Calculated properties

Experimentally, TiSe2 (P-3m1) has a volume of 21.60 Å³/atom (diffraction). We ran rev-vdW-DF2 on 1T-titanium diselenide (P-3m1, #164) and found that its volume is 21.4 Å³ per atom.

We ran r²SCAN on a Pb atom occupying an In lattice site (Pb(In)) in In2AlP2Sb (I-4m2, #119) (substituted fraction x = 1/10) (remark: doubtful: the moment doesn't fit the electron count, so bands are partly filled on this k-mesh) and found that its calculated widest gap near the Fermi level is 0.348 eV and its calculated gap between filled and empty levels is 0.000 eV.

When Ag substituting for Cu (site 1 of 2) in epsilon-Cu3Sn (Pmmn) (8.33% Ag) is calculated with GGA-PBEsol, the lattice constant a is 4.294 Å, the lattice constant b is 5.545 Å, the lattice constant c is 4.784 Å, the mean distance from the doped site to its 12 nearest neighbours is 2.773 Å and the change in volume per atom is 2.790 %.

We ran GGA-PBE on the CrB-type calcium monosilicide (001) surface (film 11.7 angstroms in thickness) (remark: doubtful) and found that its density of states within about 0.2 eV of the Fermi level is 0.228 states/eV per atom.

We ran LDA on Nb2WVO8 (P2/m, #10) and found that its density of states within about 0.4 eV of the Fermi level is 0.508 states/eV per atom, its spin polarisation near the Fermi level is 21.95 % and its largest spin moment on one atom is 0.976 μB.

When ordered Sn0.5Ge0.5O2 (Cmmm, #65) is calculated with LAK, the calculated widest gap near the Fermi level is 1.995 eV and the calculated gap between filled and empty levels is 1.995 eV.

We ran PET-OMat-S (machine-learned potential) on a neutral S vacancy (site 3 of 3) in MgCd5S3Se3 (Pm) (24-atom cell, from the pure elements) and found that its formation energy is 2.69 eV.

We ran PBE+D3(BJ) on a neutral In vacancy in In2AlAs3 (I-4m2) (30-atom cell, from the pure elements) (remark: doubtful: it includes the strain energy of another functional's geometry) and found that its formation energy is 3.56 eV.

Measurements on KTaO3 (Pm-3m) find a band gap of 3.5 eV (n-type). We ran GGA-PBE on KTaO3 (KTO) (R-3, #148) and found that its calculated band gap is 4.52 eV.

When LaScTe (P4/nmm, #129) is calculated with MACE-MPA-0 (machine-learned potential), the formation energy is -0.99 eV per atom.

When the (10-10) surface of MgNi2O3 (P-3m1) (5.1 Å film) is calculated with SevenNet-0 (machine-learned potential), the surface energy is 2.16 J/m².

We ran GGA-PBE on a Sb atom occupying a Sn lattice site (Sb(Sn)) (site 2 of 2) in ordered Sn0.5Ge0.25Si0.25O2 (Cmm2, #35) (substituted fraction x = 1/4) (remark: doubtful) and found that its substitution energy is 1.58 eV.

When the ReGe2 (100) surface (C2/m, #12) (film 4.0 angstroms in thickness) is calculated with r²SCAN, the work function is 4.61 eV.

We ran GGA-PBEsol on TeSe3 (Im-3m, #229) and found that its density of states within about 0.4 eV of the Fermi level is 0.549 states/eV per atom.

Experimentally, the (111) surface of BaF2 (Fm-3m) has a surface energy of 0.28 J/m² (single crystal, (111) face, low temperature, cleavage). We ran WC on a (111) slab of frankdicksonite (barium fluoride) (film 7.2 angstroms in thickness) and found that its surface energy is 0.36 J/m².

We ran SevenNet-l3i5 (machine-learned potential) on CoAg2Cu (Ama2, #40) and found that its formation energy is 0.27 eV per atom.

When an In atom occupying a Mg lattice site (In(Mg)) (site 2 of 2) in ordered Cd0.25Mg0.5Zn0.25Te (Cm, #8) (12.5% In substitution) is calculated with GGA-PBEsol (remark: doubtful), the net spin moment of the cell is 0.180 μB and the largest spin moment on one atom is 0.041 μB.

When the (10-10) surface of PtTe2 (P-3m1) (7.0 Å film) is calculated with GGA-PBE, the surface energy is 0.38 J/m².

We ran GGA-PBEsol on Mg3TeSe2 (Cmc2_1, #36) and found that its mean distance from Se to its 4 nearest neighbours is 2.576 Å.

When CSi3 (P-4m2, #115) is calculated with r²SCAN, the volume is 14.7 Å³ per atom.

We ran PET-OMat-S+D3(BJ) (machine-learned potential) on ordered SnS1.4Se0.6 (P3m1, #156) and found that its bulk modulus is 36 GPa.

Experimentally, CdO (Fm-3m) has a mean surface energy of 0.5 J/m² (rough surface enthalpy from heat of dissolution of powder, heat of solution calorimetry). When a (001) slab of monteponite (cadmium(II) oxide) (film 21.5 angstroms in thickness) is calculated with GGA-PBE, the surface energy is 0.55 J/m².

When NbMoCN (R3m, #160) is calculated with optB88-vdW, the density of states within about 0.4 eV of the Fermi level is 0.429 states/eV per atom.

We ran PET-OMat-S (machine-learned potential) on a neutral missing Ge atom (v(Ge)) (site 3 of 3) in ordered Sn0.5Ge1.5SiN4 (Pm, #6) (28-atom cell, chemical potentials of the pure elements) and found that its formation energy is 8.49 eV.